Q: What does DFT-r2SCAN give for δ′-niobium mononitride in P6₃/mmc, #194 (+1% equibiaxial strain in (11-20))?
A: The perpendicular strain ε⊥ along the (11-20) normal is -0.621 %.

Q: What does DFT-r2SCAN give for ordered Zn₀.₅Hg₀.₅S in Pmn2₁, #31 (remark: doubtful)?
A: The c is 6.651 angstrom.

Task: estimate the DFT (LDA) result for AuCs₂I in P4/mmm, #123.
Answer: CBM effective mass 0.33 m₀

Task: estimate the DFT-HSE06 result for NbPO5 in P4/nmm (+1.6% biaxial strain in the (100) plane, other dimensions held).
Answer: mean nearest-neighbour distance 1.586 angstrom, shortest Nb–neighbor distance in the first coordination shell 1.725 angstrom and d_max from Nb to its first coordination shell 2.009 angstrom

Task: estimate the DFT-r2SCAN result for PbSn₃Co₂ in Fmm2, #42.
Answer: average volume per atom 19 Å^3/atom

Q: What does DFT-r2SCAN give for strontium zinc oxide in R-3m, #166 (+2% equibiaxial strain in (10-10))?
A: The average volume per atom is 19 Å^3/atom.
In the lab, unstrained SrZnO2 (Pnma) shows a volume of 13.90 Å³/atom (diffraction).

Q: What does DFT (LDA) give for ordered Ba₂Si₀.₂₅Ge₀.₇₅O₄ in Pm, #6 (remark: doubtful: it includes the strain energy of another functional's geometry)?
A: The Ba₂SiO₄–Ba₂GeO₄ mixing energy (Pnma endmembers as reference) is 2.583 meV atom⁻¹.

Task: estimate the DFT-r2SCAN result for B3 beryllium sulphide (uniaxial [110] strain of +2%, laterally clamped).
Answer: mean nearest-neighbour distance 2.115 angstrom, shortest Be–neighbor distance in the first coordination shell 2.115 angstrom and d_max from Be to its first coordination shell 2.133 angstrom

Task: estimate the r2SCAN+rVV10 result for ordered Mg₀.₅Cd₀.₅Se₀.₅S₀.₅ in P1, #1.
Answer: calculated band gap Eg 2.0 eV

Task: estimate the DFT-PBEsol result for Ga₂Zn₂Ca₂Sr in R-3m, #166.
Answer: min. optical phonon freq. at Γ (imag. as negative) 61.38 cm-1, basal-plane resistivity due to electron-phonon scattering at room temperature 39.21 uOhm cm, ρph(300 K) along c 61.76 uOhm cm, e-ph coupling constant 0.352 and 300 K electron mean free path 7.134 nm

Task: estimate the SevenNet-0+D3(BJ) (machine-learned potential) result for PtHfS₄ in P-3m1, #164 (+1% equibiaxial strain in (0001)).
Answer: strain energy 1.818 meV atom⁻¹ and direction-averaged in-plane stress σip (positive for tension) 1.493 GPa

Q: What does DFT-r2SCAN give for Sn₃IrLa in I4mm, #107?
A: The elastic stiffness coefficient c33 is 139.6 GPa, the elastic stiffness coefficient c44 is 17.54 GPa, the Poisson's ratio (Voigt–Reuss–Hill average) is 0.349, the polycrystalline longitudinal elastic wave velocity vl is 3.730 km s⁻¹, the speed of sound (shear waves, polycrystal) is 1.796 km s⁻¹ and the Debye temperature from elastic wave velocities is 204.8 K.

Q: What does rVV10 give for calcium thioaluminate in R-3m, #166?
A: The calculated minimum vertical band gap is 1.438 eV.
Measurements on CaAl2S4 (Fddd) find a band gap of 4.63 eV (single crystal, 300 K, optical energy gap).

Task: estimate the DFT-HSE06 result for Ag₂CuAu₃ in C2/m, #12 (uniaxially strained by +3% along [010]).
Answer: min. optical phonon freq. at Γ (imag. as negative) 63.44 cm-1

Q: What does HSE06+D3 give for Al₂SeSCl₂ in P-1, #2?
A: The average volume per atom is 27 Å^3/atom.

Task: estimate the HSE12 result for GaB₂As₃ in P3m1, #156 (in the GaB₂P₃ lattice) (remark: doubtful).
Answer: calculated minimum vertical band gap 1.824 eV

Task: estimate the WC result for Ca2RuNiGe2 in P-4m2.
Answer: calculated band gap Eg 0.0 eV

Q: What does r2SCAN+SOC give for NaGeSb in P6₃mc, #186 (+1% equibiaxial strain in (0001))?
A: The strain energy is 1.444 meV atom⁻¹ and the direction-averaged in-plane stress σip (positive for tension) is 0.804 GPa.

Q: What does optB88-vdW give for tetragonal strontium hafnate (+1.5% equibiaxial strain in (110))?
A: The average volume per atom is 14 Å^3/atom.

Task: estimate the DFT-PBEsol result for ordered Mg₀.₈Zn₀.₂O in R-3m, #166.
Answer: hole effective mass (harmonic mean over directions) 1.177 m₀, G_Hill 106.3 GPa, aggregate Young's modulus Y (VRH) 262.0 GPa, elastic stiffness coefficient c11 323.2 GPa and elastic stiffness coefficient c12 88.22 GPa

Task: estimate the DFT-HSE06 result for MgCd3O4 in P-43m.
Answer: formation energy -1.4 eV per atom

Q: What does DFT-PBEsol give for LiLaSTe in R-3m, #166 (+0.75% equibiaxial strain in (10-10))?
A: The strain energy is 0.617 meV atom⁻¹ and the direction-averaged in-plane stress σip (positive for tension) is 0.490 GPa.

Task: estimate the r2SCAN+SOC result for C54 titanium disilicide in Fddd, #70.
Answer: average volume per atom 14 Å^3/atom
When TiSi2 (Fddd) is measured, the volume is 14.14 Å³/atom (diffraction).

Task: estimate the revTPSS result for LaPt2As2 in I4/mmm.
Answer: D(E) averaged from about 0.2 eV below to about 0.2 eV above EF 0.475 states/eV per atom